Computed values

Pt₃CuGe₆ [R3̄m, #166], ε_[0001] = +2%, uniaxial
functional: r²SCAN
lattice constant a: 4.052 Å
lattice constant c: 37.25 Å
density: 10.20 g/cm³
mean distance to the nearest neighbour: 2.564 Å
shortest distance from Pt to its first shell of neighbours: 2.517 Å
longest distance from Pt to its first shell of neighbours: 2.713 Å

TaNbVO₆ [Cm, #8], 120° spin-spiral state
functional: WC
net moment: 0.00 μB per atom

Mn₂Ga₂Si [P3̄m1, #164], FM ordering
functional: r²SCAN
net moment: 0.90 μB per atom

HfZrTiSiSe₈ [I4̄, #82]
functional: GGA-PBEsol
density: 6.174 g/cm³
mean distance to the nearest neighbour: 2.448 Å
lattice constant a: 6.261 Å
lattice constant c: 13.41 Å
mean distance from the Se site to its first shell of neighbours: 2.548 Å

Hf2SeS [P-3m1], on the lattice of Ti2SeS
functional: r²SCAN
mean distance to the nearest neighbour: 2.530 Å
mean distance from the Hf site to its 6 nearest neighbours: 2.539 Å

LiAgScAlS₄ [I4̄, #82], with the lattice vectors of LiAgAlGaS₄
functional: PET-OMat-S (machine-learned potential)
shear modulus (Hill average): 12.25 GPa
Young's modulus (Hill average): 34.41 GPa
elastic constant C11: 74.83 GPa
elastic constant C12: 58.87 GPa
elastic constant C13: 53.56 GPa
elastic constant C33: 62.68 GPa

Pb₂SnO₄ [Pnma, #62]
functional: GGA-PBEsol
volume: 17.9 Å³ per atom

Ge₂Sb₂Se₅ [Cm, #8]
functional: HSE
theoretical band gap: 0.20 eV

Cu₂Co₃PtAl₂ [Pmmm, #47]
functional: HISS
theoretical band gap: 0.00 eV

Zn₃V₂O₈ [R3̄m, #166], (0001) plane strained biaxially by +2%
functional: HSE
theoretical smallest direct gap: 4.694 eV
energy relative to the unstrained cell: 5.563 meV/atom
mean in-plane stress, positive in tension: 3.902 GPa
expt.: unstrained Zn3V2O8 (Cmce): band gap = 2.96 eV (powder, UV-vis absorption edge with integrating sphere)

Ag₉Cu [P4/m, #83]
functional: MVS
density of states within about 0.2 eV of the Fermi level: 0.263 states/eV per atom

C10H6Se2 [P-1], -1% biaxial strain in the (001) plane
functional: optPBE-vdW
theoretical smallest direct gap: 2.385 eV

Mn3Pt4Ni [Cmmm], +2.4% uniaxial strain along [100]
functional: r²SCAN
density of states within about 0.4 eV of the Fermi level: 0.567 states/eV per atom
largest spin moment on one atom: 3.917 μB

Ba₃Sc₂Cu₂O₅S₂ [I4/mmm, #139]
functional: r²SCAN
hole mass (harmonic mean over directions): 1.269 m_e

CrV2WN4 [P-6m2], -1.5% uniaxial strain along [0001]
functional: GGA-PBEsol
theoretical band gap: 0.00 eV

AgNaIn₂Se₄ [I4̄2m, #121]
functional: OFR2
remark: doubtful
hole mass (harmonic mean over directions): 0.340 m_e

La2Ag2Cu [C2/m]
functional: r²SCAN+SOC
remark: doubtful: it includes the strain energy of another functional's geometry
energy of formation: -0.24 eV per atom

MgTi2O4 [Fd-3m], -1.2% biaxial strain in the (111) plane
functional: r²SCAN
theoretical band gap: 0.00 eV

TiSn3S2Se4Te2 [P3m1]
functional: r²SCAN+D3(BJ)
density: 5.791 g/cm³
mean distance to the nearest neighbour: 2.737 Å
lattice constant a: 3.728 Å
lattice constant c: 24.76 Å
mean distance from the Sn site to its 6 nearest neighbours: 2.728 Å

RbMnS₂ [I4̄m2, #119]
functional: LDA
remark: not the ground state
theoretical band gap: 0.00 eV

CoFe [Cmme, #67]
functional: GGA-PBEsol
density of states within about 0.2 eV of the Fermi level: 1.135 states/eV per atom
mean Fermi velocity: 2.703 10⁵ m/s
spin polarisation near the Fermi level: -58.99 %
largest spin moment on one atom: 2.416 μB
expt.: CoFe (Pm-3m): ordered moment = 2.9 μB (for Fe, ordered alloy, neutron diffraction and magnetometer)

S [Cmcm, #63], external pressure of 4.5 GPa
functional: HSE06+D3
remark: doubtful
hole mass (harmonic mean over directions): 0.445 m_e

CTe₂ [R3̄c, #167], external pressure of 1 GPa
functional: HSE06+D3
theoretical smallest direct gap: 1.526 eV

HgMgSeTe [Pmn2₁, #31]
functional: LMBJ
hole mass (harmonic mean over directions): 0.492 m_e